Simulation summary

| formula | space group | system | theory | volume [Å³/atom] | experiment |
|---|---|---|---|---|---|
| AlBN2 | P-6m2 | at 2 GPa | MACE-MPA-0+D3(BJ) (machine-learned potential) | 11 | - |
| Zr2SrBaO6 | #38 | under biaxial strain of +1% in the (001) plane | SevenNet-0 (machine-learned potential) | 15 | - |
| beta-HGaO2 | - | under 10 GPa | PET-OMAD-S (machine-learned potential) | 7 | HGaO2 (Pnma) at ambient pressure: volume = 8.22 Å³/atom (293 K, diffraction) |
| chalcopyrite CdSiAs2 | I-42d | - | AM05 | 24 | - |
| GaCuSeTe | #24 | under biaxial strain of +1% in the (001) plane | revPBE | 27 | - |
| c-BAs | - | - | rev-vdW-DF2 | 14 | volume = 13.63 Å³/atom (diffraction) |
| ordered Hf0.4Zr0.6N | #166 | under biaxial strain of +1.5% in the (0001) plane | GGA-PBE | 12 | - |
| ordered InAs0.5P0.5 | #156 | under biaxial strain of +1% in the (0001) plane | PET-OMat-S (machine-learned potential) | 28 | - |
| ordered KCl0.5Br0.5 | #123 | - | GGA-PBEsol | 33 | - |
| Ga2NP | #156 | under biaxial strain of -0.5% in the (0001) plane | MACE-MPA-0 (machine-learned potential) | 16 | - |
| SiPb | #225 | - | r²SCAN | 25 | - |
| CrGe2S3 | Immm | -2.4% uniaxial strain along [001] | GGA-PBEsol | 18 | - |
| Ge5C3 | #215 | - | r²SCAN | 14 | - |
| Mn4LaRbAs4 | #12 | - | MACE-MPA-0 (machine-learned potential) | 20 | - |
| tetragonal perovskite NbKO3 | - | - | GGA-PBE | 14 | volume = 12.98 Å³/atom (diffraction) |
| YLa5O9 | #156 | - | GGA-PBE | 16 | - |
| TaWS3Se | P3m1 | - | PBE+D3(BJ) | 19 | - |
| BiTe | #164 | - | r²SCAN+rVV10 | 35 | volume = 33.94 Å³/atom (diffraction) |
| half-Heusler PtTiGe | #216 | - | GGA-PBE | 18 | - |
| Mg2GeSiN4 | #7 | - | MACE-MPA-0 (machine-learned potential) | 12 | - |
| LiAsBr4 | #12 | - | vdW-DF-cx | 27 | - |
| Ge3SiO8 | P2 | +3% uniaxial strain along [100] | CHGNet 0.3.0 (machine-learned potential) | 9 | - |
| TeSe | #74 | - | GGA-PBEsol | 27 | - |
| ordered Si0.5Sn0.5 | #51 | under biaxial strain of -3.6% in the (100) plane | vdW-DF-C09 | 26 | - |